Calculated properties

Task: estimate the SevenNet-l3i5 (machine-learned potential) result for AlCu6Ge (No. 25) (under biaxial strain of -2% in the (100) plane).
Answer: volume 12.4 Å³ per atom

Q: What does DFT-PBEsol give for CrLuAsS (No. 129)?
A: The magnetic moment is 0.00 μB per atom.

Q: What does MACE-MPA-0 (machine-learned potential) give for Ni7Pt2Fe3 (No. 47)?
A: The formation energy is -0.14 eV per atom.

Q: What does DFT-PBEsol give for TiGe2O6 (No. 21)?
A: The lattice constant a is 5.412 Å, the lattice constant b is 9.735 Å, the lattice constant c is 6.045 Å, the density is 3.015 g/cm³, the mean distance to the nearest neighbour is 1.747 Å and the shortest distance from Ti to its first shell of neighbours is 1.798 Å.

Q: What does HSE06@PBE give for InTe (R3m)?
A: The computed band gap is 0.66 eV.
Experimentally, InTe (I4/mcm) has a band gap of 0.22 eV (polycrystal, optical absorption).

Task: estimate the DFT-PBE result for 4H-SiC (at a pressure of 12 GPa).
Answer: computed smallest direct gap 3.356 eV
Measurements on SiC (cubic, F-43m) at ambient pressure find a smallest direct gap of 6.0 eV (300 K).

Q: What does r²SCAN0 give for MgSnO2 (P21/m) (+0.5% uniaxial strain along [010])?
A: The computed band gap is 3.51 eV.

Task: estimate the DFT-PBE result for Fe11CrY (No. 44).
Answer: largest spin moment on one atom 2.440 μB

Task: estimate the DFT-PBE result for Ga2NP (No. 115) (-2.4% strain applied along the [100] axis).
Answer: computed band gap 0.00 eV

Task: estimate the DFT-PBE result for K2CO3 (No. 194) (-3% strain applied along the [0001] axis).
Answer: static dielectric constant 9.8
Experiment gives unstrained K2CO3 (P21/c) a static permittivity of 5.6 (289 K).

Task: estimate the DFT-r2SCAN result for Ga5InP6 (No. 156).
Answer: lattice constant a 3.891 Å, lattice constant c 19.32 Å, density 4.258 g/cm³, mean distance to the nearest neighbour 2.376 Å, shortest distance from In to its first shell of neighbours 2.470 Å and longest distance from In to its first shell of neighbours 2.547 Å

Q: What does DFT-PBEsol give for Al8TaTi3 (No. 44) (under biaxial strain of -1% in the (010) plane)?
A: The density of states within about 0.4 eV of the Fermi level is 0.465 states/eV per atom, the energy relative to the unstrained cell is 2.566 meV/atom and the mean in-plane stress, positive in tension is -2.499 GPa.